DFT results

orthorhombic MgGeN2 (Pna21), Zn substituting for Ge, 1 in 8 by LAK => calculated max. energy gap near EF 3.005 eV, calculated energy gap between occupied and unoccupied states 0.229 eV [experiment: MgGeN2 (Pna21): band gap 4.28 eV (film, optical transmittance)]
FeCo2Ga (Fm-3m), Al substituting for Ga, 1 in 8 by DFT-PBEsol => electronic density of states near the Fermi level (within about 0.4 eV) 0.477 states/eV per atom, spin polarisation of the electronic states near the Fermi level -8.16 %, total spin magnetic moment of the cell 40.04 Bohr magnetons, maximum site-projected spin moment 2.781 Bohr magnetons
RuCoCu, (10-10) film, about 9 Å thick by DFT-r2SCAN => electronic density of states near the Fermi level (within about 0.2 eV) 0.792 states/eV per atom, spin polarisation of the electronic states near the Fermi level -18.56 %, maximum site-projected spin moment 2.122 Bohr magnetons
Ga6LaCa2(10-10) surface (P6/mmm, no. 191), 6.4 Å thick film by DFT-HSE06 => electronic density of states near the Fermi level (within about 0.2 eV) 0.712 states/eV per atom
In7Ir3 (Im-3m, no. 229), Ni atom occupying an Ir lattice site, 1/12 substitution by MACE-MPA-0 (machine-learned potential) => energy of substitution 0.16 eV
TiNi6Si4 (P-6m2, no. 187) by r2SCAN-L (remark: doubtful: it includes the strain energy of another functional's geometry) => formation energy per atom -0.52 eV per atom
HgCsBrI2 (P21/m, no. 11) by DFT-r2SCAN (remark: doubtful) => harmonic mean of the directional hole effective masses 1.998 mₑ
sodium iron trifluoride(100) surface (Pnma, no. 62), 5.7 Å thick film by DFT-HSE06 => calculated VBM–CBM gap 3.23 eV
NiCu2SiO5 (C2/m, no. 12), neutral Ni self-interstitial, 36 atoms per supercell by DFT-r2SCAN => largest displacement magnitude among host-lattice atoms 2.656 Å
BaPd2Ga (R-3m), (11-20) surface, 6.6 Å film by r2SCAN+SOC => electronic density of states near the Fermi level (within about 0.2 eV) 0.452 states/eV per atom
Bi3Sn2Au4(001) surface (C2/m, no. 12), 8.1 Å thick film by DFT-PBEsol => workfunction 4.23 eV
MnAsSe(001) surface (P21/c, no. 14), 10.7 Å thick film by PBEsol+DMFT => calculated VBM–CBM gap 0.00 eV